| Compound | Space group | System | Method | Remark | Result | lab value |
|---|---|---|---|---|---|---|
| rhombohedral BaTiO3 | R3m | - | HSE06 | - | unit-cell parameter a 5.664 Å; cell length c 6.984 Å | a = 5.655, c = 6.955 Å (diffraction) |
| HfZr2AlN | Cmcm | - | MS-PBEl | - | calculated VBM–CBM gap 0.00 eV | - |
| TaNb$_2$Al | P4/mmm, tetragonal | - | PBEsol | - | frequency of the lowest Γ-point optical mode (negative values denote imaginary frequencies) 144.1 cm⁻¹ | - |
| Co$_2$NiAl | I-4m2, tetragonal | - | PBEsol | - | unit-cell parameter a 3.626 Å; cell length c 6.655 Å | - |
| Sn$_2$TeSe | P4/mmm, tetragonal | - | HISS | doubtful: the cell and its end members may not have kept one structure | mixing enthalpy with respect to Fm-3m SnTe and Fm-3m SnSe 35.69 meV atom⁻¹ | - |
| In$_4$Al$_4$S$_7$I | Cm, monoclinic | dopants on mutually distant sites | PBEsol | - | density of states N(E) averaged over approximately E$_F$ ± 0.4 eV 0.059 states/eV per atom | - |
| ScZr$_3$O | Pm-3m, cubic | - | HSE03 | - | density of states N(E) averaged over approximately E$_F$ ± 0.4 eV 0.787 states/eV per atom | - |
| CoFe | P4mm | neutral Co vacancy (site 3 of 4), 32-atom cell | r2SCAN | - | density of states N(E) averaged over approximately E$_F$ ± 0.4 eV 0.433 states/eV per atom; spin polarization around the Fermi energy -39.90 %; net μ$_{spin}$ per cell 73.97 μB; maximum local spin moment 3.112 μB | - |
| SrAg$_3$Al$_2$ | Cmcm, orthorhombic | neutral vacant Ag site (8-fold site), relative to the pure elements, supercell of 24 atoms | r2SCAN | - | formation energy 0.96 eV | - |
| Y$_5$PtTe$_4$ | I4/mmm, tetragonal | - | PET-OMat-S (machine-learned potential) | - | average volume per atom 28.5 Å3/atom | - |
| Zr$_2$TaSiC$_4$ | P3m1, trigonal | (11-20) surface plane, 8.5 Å thick | PBEsol | - | density of states N(E) averaged over approximately E$_F$ ± 0.2 eV 0.303 states/eV per atom | - |
| Ca$_2$Mg$_2$Cu | R-3m, rhombohedral | (11-20) surface plane, 5.2 Å thick | HISS | doubtful: it includes the strain energy of another functional's geometry | surface formation energy 0.60 J/m^2 | - |
| C15 LuRh$_2$ | Fd-3m, cubic | Ru replacing Rh, 1 out of 16 | r2SCAN+rVV10 | - | density of states N(E) averaged over approximately E$_F$ ± 0.4 eV 0.695 states/eV per atom | - |
| ScHfPd$_4$Ga$_2$ | P-6m2, hexagonal | W replacing Hf, 1 out of 4 | r2SCAN+SOC | doubtful: it includes the strain energy of another functional's geometry | substitution energy 3.37 eV | - |
| Nb$_4$AsP$_3$ | Pc, monoclinic | neutral As antisite on the P site (site 1 of 3), relative to the pure elements, supercell of 32 atoms | HSE06 | doubtful: it includes the strain energy of another functional's geometry | formation energy 0.64 eV | - |
| Y2NiZn | P4/mmm | (110) surface, 7.2 Å film | HISS | - | density of states N(E) averaged over approximately E$_F$ ± 0.2 eV 0.570 states/eV per atom | - |